DFT results

With r2SCAN+U, we obtain for the (10-11) face of trigonal Mg2MnF6 (space group P-31m) a surface energy σ of 0.65 J m⁻².

Calculations on tetragonal GeMoO4 (space group I41md) with r2SCAN+U yield a G of 111 GPa and an E of 289 GPa.

Calculations on alpha-V3S with DFT-r2SCAN yield a G of 104 GPa and an E of 268 GPa.

Calculations on monoclinic LiAgGaF5 (space group C2/c) with DFT-HSE06 yield a theoretical minimum direct band gap of 4.64 eV.

Calculations on the (001) face of monoclinic TlCu3S2 (space group C2/m) with DFT-r2SCAN yield a surface energy σ of 0.18 J m⁻².

Calculations on the (210) face of beta-iron monoboride with DFT-r2SCAN yield a surface energy σ of 2.16 J m⁻².

Calculations on beta-yttrium disilicate with r2SCAN+rVV10 yield a mean atomic volume of 12.9 A^3/atom. Experimentally, it has a volume of 12.91 Å³/atom (100 K, diffraction).

With r2SCAN+rVV10, we obtain for SiAsS (space group P-1) an E_f of -0.36 eV/atom.